We ran r2SCAN on NiIn2SnO6 (R3, rhombohedral) (remark: doubtful) and found that its harmonic mean of the directional hole effective masses is 2.300 mₑ.
We ran DD-r2SCANH on C8H2Cl4O4 (C2/m) (at 4.5 GPa) and found that its calculated minimum direct band gap is 5.501 eV.
When NbRu4Ge3 (Pmmm, orthorhombic) is calculated with PET-MAD-S 1.6 (machine-learned potential), the B0 is 196 GPa.
We ran EAM (force field) on TaWCo3Ni3 (Amm2, orthorhombic) and found that its minimum optical phonon frequency ω_min at the Γ point (imaginary modes negative) is 53.00 cm-1.
When Zr3PbC (Cmcm, orthorhombic) is calculated with MACE-MPA-0 (machine-learned potential), the formation energy per atom is -0.58 eV atom⁻¹.
We ran PET-MAD-S 1.6 (machine-learned potential) on LiYTi2O6 (R3, rhombohedral) (+0.5% strain applied along the [11-20] axis) and found that its strain energy per atom is 0.171 meV atom⁻¹ and its longitudinal stress in uniaxial tension (+) or compression (−) is 0.927 GPa.
We ran PET-OMat-S (machine-learned potential) on TiMnPtTl (F-43m, cubic) and found that its mean atomic volume is 17.0 A^3/atom.
When ordered Ba0.5Sr0.5ZrO3 (Fm-3m, cubic) is calculated with PBEsol (remark: doubtful: the cells may differ in a second way, such as a distortion that only some of them made, so their differences needn't come from the stated change), the calculated energy band gap is 3.22 eV.
We ran AM05 on VRuCo2 (P4/mmm) and found that its D(E) averaged from about 0.2 eV below to about 0.2 eV above EF is 0.957 states/eV per atom and its average Fermi velocity is 3.354 10⁵ m/s.
We ran BEEF-vdW on γ-Cu3Sn (Fm-3m, cubic) and found that its formation energy per atom is 0.06 eV atom⁻¹. Measurements on Cu3Sn (ε) find a formation enthalpy of -31 kJ/mol, or -0.081 eV/atom (298 K).
When Mo4Ag3O12 (Im-3, cubic) is calculated with r2SCAN, the formation energy per atom is -1.68 eV atom⁻¹.
When BaYLiTe3 (P21/m) is calculated with PET-MAD-S 1.6+D3(BJ) (machine-learned potential), the formation energy per atom is -1.76 eV atom⁻¹.
When Li2O (I4_1/amd, tetragonal) is calculated with rigid-ion Morse (force field), the mean atomic volume is 9.6 A^3/atom. In experiments on Li2O (Fm-3m), the volume is 8.23 Å³/atom (diffraction).
When YSc2Hf3N6 (C2/m, monoclinic) ((010) biaxial strain, ε = +1%) is calculated with r2SCAN, the lattice parameter a is 5.643 Å, the lattice parameter b is 9.628 Å, the unit cell dimension c is 5.674 Å, the ρ is 9.114 g cm⁻³, the average nearest-neighbor distance ⟨dNN⟩ is 2.243 Å and the shortest N nearest-neighbour distance is 2.204 Å.
We ran r2SCAN on LuGa2Al2 (I4/mmm, tetragonal) and found that its mean atomic volume is 18.3 A^3/atom.
When Rh4NiCu5 (P3m1) is calculated with PET-OMat-S (machine-learned potential), the formation energy per atom is 0.07 eV atom⁻¹.
We ran PBEsol on Au2Ag2Ga (P4/mbm, tetragonal) (-2% strain applied along the [110] axis) and found that its optical reflectivity at a wavelength of 589 nm is 77.28 %, its 589 nm refractive index is 1.080, its Im(ñ) at 589 nm is 3.833, its 193 nm refractive index is 1.225 and its Im(ñ) at 193 nm is 1.437.
When Na2AgCl (Cmcm, orthorhombic) is calculated with PBEsol, the Debye temperature from elastic wave velocities is 181.8 K.
We ran PET-OMat-S (machine-learned potential) on PtTa2O6 (P4_2/mnm, tetragonal) and found that its B0 is 183 GPa.
We ran r2SCAN+rVV10 on V3Co2 (C2/c, monoclinic) and found that its formation energy per atom is 0.06 eV atom⁻¹.
When ordered FeTe0.5Se0.5S (Pm, monoclinic) ((100) biaxial strain, ε = +3%) is calculated with MS2, the calculated energy band gap is 0.24 eV.
We ran r2SCAN on delta-TaN (Fm-3m) (at 5 GPa) and found that its D(E) averaged from about 0.2 eV below to about 0.2 eV above EF is 0.392 states/eV per atom and its average Fermi velocity is 10.31 10⁵ m/s.
We ran HSE12s on CuAuSn (I4/mmm, tetragonal) ((001) in-plane biaxial strain of +3%, no out-of-plane cell relaxation) and found that its D(E) averaged from about 0.2 eV below to about 0.2 eV above EF is 0.271 states/eV per atom, its strain energy per atom is 19.34 meV atom⁻¹ and its average in-plane stress (tensile positive) is 5.098 GPa.
When TaW2S4Se2 (P3m1) (+1.5% biaxial strain in the (0001) plane) is calculated with r2SCAN+D3(BJ), the D(E) averaged from about 0.2 eV below to about 0.2 eV above EF is 0.270 states/eV per atom, the strain energy per atom is 7.138 meV atom⁻¹ and the average in-plane stress (tensile positive) is 3.855 GPa.